DFT results

HSE06 gives lead tetraborate (No. 31) a calculated minimum vertical gap between the valence and conduction bands of 6.32 eV and a calculated E<sub>g</sub> (with SOC) of 5.06 eV.
HSE06 predicts that BST 50/50 (No. 107) has a calculated minimum vertical gap between the valence and conduction bands of 3.34 eV. Experimentally, BaSrTi2O6 (alloy, Pm-3m) has a smallest direct gap of 3.96 eV (film, optical transmittance).
HSE06 predicts that CdSbO<sub>3</sub> (No. 146) has a calculated minimum vertical gap between the valence and conduction bands of 3.07 eV.
HSE06 gives strontium metagermanate (No. 2) a calculated minimum vertical gap between the valence and conduction bands of 5.18 eV, a calculated E<sub>g</sub> (with SOC) of 5.18 eV, a crystal density of 4.53 g/cc and an energy above the convex hull of competing phases of -52 meV per atom. As measured, SrGeO3 (cubic perovskite, Pm-3m) has a smallest direct gap of 3.5 eV and a band gap of 2.8 eV. As measured, SrGeO3 (triclinic, P-1) has a density of 4.47 g/cm³ (direct density measurement).
HSE06 gives RbLiCeO<sub>3</sub> (No. 63) a calculated minimum vertical gap between the valence and conduction bands of 4.27 eV.
r²SCANh predicts that BiGeTe3 (P-31m) has a calculated minimum vertical gap between the valence and conduction bands of 1.17 eV, a crystal density of 6.18 g/cc and an energy above the convex hull of competing phases of -39 meV per atom.
HSE06 predicts that CuZn<sub>2</sub>AlSe<sub>4</sub> (No. 121) has a calculated minimum vertical gap between the valence and conduction bands of 2.19 eV, a calculated E<sub>g</sub> (with SOC) of 2.13 eV, a crystal density of 4.95 g/cc and an energy above the convex hull of competing phases of 1 meV per atom.
HSE06 predicts that Ba2InSbTe5 (Pnma) has a calculated minimum vertical gap between the valence and conduction bands of 1.73 eV and a calculated E<sub>g</sub> (with SOC) of 1.57 eV.
HSE06 predicts that anti-K2NiF4-type Ca<sub>4</sub>Bi<sub>2</sub>O has a calculated minimum vertical gap between the valence and conduction bands of 1.73 eV and a calculated E<sub>g</sub> (with SOC) of 0.86 eV.
HSE06 gives takedaite (tricalcium borate) a calculated minimum vertical gap between the valence and conduction bands of 6.77 eV.
HSE06 gives Cu<sub>2</sub>SiTeS<sub>2</sub> (No. 36) a calculated minimum vertical gap between the valence and conduction bands of 2.15 eV and a calculated E<sub>g</sub> (with SOC) of 1.71 eV.
HSE06 predicts that Zn4TeSe3 (R3m) has a calculated minimum vertical gap between the valence and conduction bands of 1.52 eV and a calculated E<sub>g</sub> (with SOC) of 1.22 eV.
HSE06 predicts that barium metatitanate (No. 38) has a calculated minimum vertical gap between the valence and conduction bands of 4.37 eV, a calculated E<sub>g</sub> (with SOC) of 3.88 eV, a crystal density of 5.99 g/cc and an energy above the convex hull of competing phases of -28 meV per atom. Experimentally, BaTiO3 (phase not stated) has a density of 5.9 g/cm³ (described as isotropic). Experimentally, BaTiO3 (tetragonal, P4mm) has a smallest direct gap of 3.13 eV (single crystal, 298 K, from k^2 extrapolation, optical absorption edge) and a band gap of 3.3 eV.
r²SCANh predicts that Bi<sub>8</sub>SnGe<sub>5</sub>O<sub>24</sub> (No. 82) has a calculated minimum vertical gap between the valence and conduction bands of 4.51 eV, a calculated E<sub>g</sub> (with SOC) of 4.23 eV, a crystal density of 7.07 g/cc and an energy above the convex hull of competing phases of 30 meV per atom.
HSE06 predicts that gamma-magnesium orthogermanate has a calculated minimum vertical gap between the valence and conduction bands of 5.19 eV. When Mg2GeO4 (spinel, Fd-3m) is measured, the optical gap is 5.1 eV (film, spectroscopic ellipsometry).
HSE06 predicts that chromatite (calcium chromate(VI)) has a calculated minimum vertical gap between the valence and conduction bands of 3.70 eV.